How well do first-principles methods describe V (Im-3m)?

Superconducting temperature. Calculations give 22 K with r2SCAN, by McMillan's formula, 25 K with r2SCAN, by Allen and Dynes formula and 25 K with r2SCAN meta-GGA. In the lab it is 5.4 K (crystalline element) and 5.3 K (bulk).

Grüneisen parameter at 300 K. Calculations give 1.562 with r2SCAN meta-GGA, 1.512 with DFT-LDA, 1.595 with DFT (PBE) and 1.537 with DFT (PBEsol). In the lab it is 1.3 (295 K, from tabulated expansion).

Thermal expansion at 300 K. Calculations give 8.145 10⁻⁶/K with r2SCAN meta-GGA, 7.734 10⁻⁶/K with DFT-LDA, 8.068 10⁻⁶/K with DFT (PBEsol) and 8.692 10⁻⁶/K with DFT (PBE). In the lab it is 8.3 10⁻⁶/K (bcc, 273 to 373 K), 8.5 10⁻⁶/K (273 to 1473 K) and 8.4 10⁻⁶/K (bcc, 273 to 373 K).

Electron-phonon coupling. Calculations give 1.75 with r2SCAN meta-GGA and 1.579 with DFT (PBEsol). Measurements give 0.6 (empirical, from tunnelling, Tc and specific heat).

C12. Calculations give 142 GPa with BEEF-vdW, 157.7 GPa with DFT-LDA, 149.4 GPa with DFT (PBEsol), 149 GPa with vdW-DF-cx, 157 GPa with OFR2, 130.8 GPa with PET-OMat-S (machine-learned potential), 126 GPa with CHGNet 0.3.0 (machine-learned potential), 91.89 GPa with PET-MAD-S 1.6 (machine-learned potential), 147 GPa with rev-vdW-DF2, 152 GPa with r2SCAN meta-GGA, 152 GPa with HSE06+D3, 140.5 GPa with DFT (PBE), 148 GPa with AM05 and 134 GPa with vdW-DF2. Measurements give 119 GPa (bcc), 118.7 GPa (single crystal, 298 K, adiabatic) and 119.1 GPa (cubic, single crystal, 200 K).

Plasma energy. Calculations give 8.404 eV with SCAN, 8.447 eV with WC, 8.768 eV with DFT-LDA, 8.43 eV with DFT (PBEsol), 8.207 eV with r2SCAN meta-GGA, 8.307 eV with rev-vdW-DF2, 8.072 eV with DFT (PBE), 8.169 eV with LDA (VWN), 8.038 eV with MS2, 8.238 eV with r2SCAN+rVV10, 8.116 eV with PW91, 8.392 eV with revPBE, 7.883 eV with LAK and 8.374 eV with TASK. Measurements give 4.9 eV (295 K, Drude fit).